When Ga2In2PAs2Sb [Pmm2, No. 25] (under uniaxial strain of -0.8% in the [001] direction) is calculated with PET-OMat-S (machine-learned potential), the mean atomic volume is 27.3 Å³/atom.
When AlIn3N4 [R3m, No. 160] is calculated with r2SCAN+D3(BJ), the mean atomic volume is 14.2 Å³/atom.
We ran DFT (PBEsol) on Mg2GeSiO6 [R3, No. 146] (ε_biax = +0.5% in the (0001) plane) and found that its ε⊥ (normal to the (0001) plane) is -0.272 %.
When SnTaTe4 [P2/m, No. 10] is calculated with r2SCAN+rVV10, the formation energy is -0.27 eV/atom.
When trimanganese tellurate [R-3, No. 148] is calculated with DFT (PBEsol) (remark: not the ground state), the maximum local spin moment is 4.434 μB.
We ran DFT (PBE) on TaPb2ScO6 [Pmm2, No. 25] and found that its distance from Sc to its farthest first-shell neighbor is 2.273 angstrom.
When RuHfSr2O6 [I4/m, No. 87] is calculated with LAK (remark: doubtful: it includes the strain energy of another functional's geometry), the formation energy is -2.96 eV/atom.
When Zn3CdTe4 [Cm, No. 8] (under biaxial strain of -2.25% in the (001) plane, other dimensions fixed) is calculated with DFT (PBEsol), the nearest-neighbor distance averaged over all atoms is 2.606 angstrom, the shortest center-to-vertex distance in the Cd coordination polyhedron is 2.740 angstrom and the distance from Cd to its farthest first-shell neighbor is 2.752 angstrom.
We ran rev-vdW-DF2 on Mo2Se3Te [P3m1, No. 156] and found that its mean atomic volume is 21.6 Å³/atom.
When Al2CuNi [P4/mmm, No. 123] (ε_biax = +3.6% in the (001) plane) is calculated with PW91, the mean atomic volume is 13.0 Å³/atom.
We ran DFT (PBEsol) on YGdGe2 [Amm2, No. 38] and found that its calculated band gap is 0.00 eV.
We ran DFT (PBE) on ScBN2 [P-6m2, No. 187] (lattice fixed to that of AlBN2) and found that its mean density of states in a window of roughly ±0.2 eV centred on EF is 0.385 states/eV per atom and its mean Fermi speed is 2.534 10⁵ m/s.
When Ni3CoSi8 [C2/m, No. 12] (under uniaxial strain of +1% in the [010] direction) is calculated with DFT (PBEsol), the mean atomic volume is 12.8 Å³/atom.
We ran DFT (PBE) on HgZn2Sn3P6 [P-4m2] (+3% biaxial strain in the (001) plane) and found that its ε⊥ (normal to the (001) plane) is -3.114 %.
When MgCN2 [R-3m] is calculated with DFT (PBE) (remark: without LO-TO splitting), the highest-frequency Γ mode without LO–TO splitting is 2120 cm^-1.
We ran DFT-LDA on CsCl-type potassium iodide and found that its harmonic mean of the directional hole effective masses is 0.760 m0.
We ran DFT (PBEsol) on Pd2GeSi [Pmc2_1, No. 26] (under uniaxial strain of -2% in the [001] direction) and found that its distance from Pd to its farthest first-shell neighbor is 2.919 angstrom and its average transverse strain is 0.675 %.
When manganese mononitride [I-4m2, No. 119] (ε_biax = +1.5% in the (001) plane) is calculated with DFT (PBE), the mean atomic volume is 10.0 Å³/atom.
We ran r2SCAN meta-GGA on Ge5SSeTe3 [Cm] (+3% uniaxial strain along [010]) (remark: doubtful) and found that its harmonic mean of the directional hole effective masses is 0.190 m0.
When RhLaAs [I4_1md, No. 109] (under uniaxial strain of +3% in the [110] direction) is calculated with DFT (PBEsol), the mean atomic volume is 21.6 Å³/atom. Experimentally, unstrained RhLaAs (I41md) has a volume of 21.84 Å³/atom (diffraction).
When Tl2Te5 [I4/m, No. 87] is calculated with DFT (PBEsol), the bulk modulus B is 19 GPa.
When B2 PdCu [Pm-3m] is calculated with EAM (force field), the mean atomic volume is 13.7 Å³/atom. As measured, it has a volume of 13.34 Å³/atom (diffraction).
We ran SCAN on Ag2H2PCl [Amm2, No. 38] and found that its mean density of states in a window of roughly ±0.2 eV centred on EF is 0.061 states/eV per atom.
When BaSrZr2O6 [Pmm2] (-3% uniaxial strain along [100]) is calculated with DFT (PBEsol), the distance from Sr to its farthest first-shell neighbor is 3.264 angstrom and the average transverse strain is 0.877 %.
When GeSiC2 [P-6m2, No. 187] (pressure: 4 GPa) is calculated with GFN1-xTB (tight binding) (remark: doubtful: it relaxed to a cell whose proportions differ from the given one's by over 8%), the mean atomic volume is 15.5 Å³/atom.
We ran optB88-vdW on SnGeSiN4 [Cm, No. 8] and found that its mean atomic volume is 10.9 Å³/atom.
When GeSi5 [P3m1, No. 156] (under uniaxial strain of -2% in the [0001] direction) is calculated with DFT (PBE), the mean atomic volume is 20.6 Å³/atom.
When a 2D form of GaInSe2 is calculated with DFT (PBE) (remark: doubtful), the electron affinity (EA) is 4.57 eV.
When ScInN2 [P4/mmm] is calculated with DFT (PBEsol), the electron band mass is 0.09 m0.
We ran DFT (PBE) on Zn2TeSe [P-4m2, No. 115] (ε_biax = +1% in the (100) plane) and found that its lowest optical-branch frequency at the BZ center (negative for an imaginary mode) is 59.76 cm^-1.
We ran DFT (PBEsol) on Bi2LiNaO6 [R32, No. 155] and found that its mean atomic volume is 12.8 Å³/atom.
We ran PBE+D3(BJ) on a 2D form of GaAl2InSe6 (biaxial strain ε∥ = +1.2%) and found that its electron band mass is 0.41 m0.